First-principles data

According to hybrid DFT (HSE06), Pt6TeSe7 (Cm) has a N(E) within ~0.4 eV of E_F of 0.265 states/eV per atom.
At the DFT (PBEsol) level, orthorhombic Mg2MoO5 (No. 63) (at 5 GPa) shows a V/N of 11.4 A^3/atom.
At the DFT (r2SCAN) level, SrN6 (P21/m) shows a speed of sound (shear waves, polycrystal) of 2.297 km s⁻¹ and a Debye characteristic temperature from elastic data of 317.0 K.
At the DFT (PBEsol) level, monoclinic Ir4Rh2NiAl7 (No. 12) shows a ΔE_f of -0.92 eV per atom.
According to MACE-MPA-0 (machine-learned potential), rhombohedral SrZrO3 (No. 167) has a ΔE_f of -3.40 eV per atom. Experimentally, SrZrO3 (Pnma) has a formation enthalpy of -1767.3 kJ/mol (298 K).
At the MACE-MPA-0 (machine-learned potential) level, Ca2In (I4/mmm) shows a V/N of 33.1 A^3/atom. Experimentally, Ca2In (Pnma) has a volume of 32.53 Å³/atom (diffraction).
At the PET-OMat-S (machine-learned potential) level, tetragonal Pt5GaAs (No. 123) shows a min. optical phonon freq. at Γ (imag. as negative) of 57.53 cm⁻¹.
At the DD-RSH-CAM level, monoclinic Sr5CaO6 (No. 12) (-3% biaxial strain in the (010) plane) shows a theoretical smallest valence-to-conduction band gap at the same k-point of 6.266 eV.
According to hybrid DFT (HSE06), cubic Mn6FeGaC2 (No. 225) has a N(E) within ~0.2 eV of E_F of 0.274 states/eV per atom, a spin polarisation near the Fermi level of -21.81 % and a largest atomic spin magnetic moment of 3.318 Bohr magnetons.
At the DFT (PBEsol) level, FeIrZn4 (C2/m) shows a magnetic moment of 0.00 Bohr magnetons per atom.
At the SCAN+rVV10 level, AmO2 (I41/amd) (remark: doubtful) shows a N(E) within ~0.2 eV of E_F of 0.920 states/eV per atom and a spin polarisation near the Fermi level of 100 %.
At the rVV10 level, triclinic NiTa2Br12 (No. 2) shows a magnetic moment of 0.13 Bohr magnetons per atom.
According to PET-OMat-S (machine-learned potential), monoclinic K2AuAgTe2 (No. 12) has a min. optical phonon freq. at Γ (imag. as negative) of 15.93 cm⁻¹.
According to hybrid DFT (HSE06), tetragonal YAlTa2O8 (No. 82) has a V/N of 10.7 A^3/atom.
At the HSE06+D3 level, triclinic C10H10Cl2HgN6O2 (No. 2) (at 1.5 GPa) shows a V/N of 10.3 A^3/atom. Experiment gives C10H10Cl2HgN6O2 (P-1) at ambient pressure a volume of 11.54 Å³/atom (298 K, diffraction).
At the hybrid DFT (HSE06) level, tetragonal AgInSe2 (+1.6% uniaxial strain along [001]) shows a lattice parameter along the a axis of 6.124 Å, a c of 12.09 Å, a mass density of 5.578 g/cm3, a ⟨d_NN⟩ of 2.624 Å, a shortest Se–neighbor distance in the first coordination shell of 2.607 Å and a longest Se–neighbour distance in the first coordination sphere of 2.674 Å. In the lab, unstrained AgInSe2 (I-42d) shows a = 6.09 Å (298 K). In the lab, unstrained AgInSe2 (chalcopyrite, I-42d) shows a density of 5.81 g/cm³ (X-ray).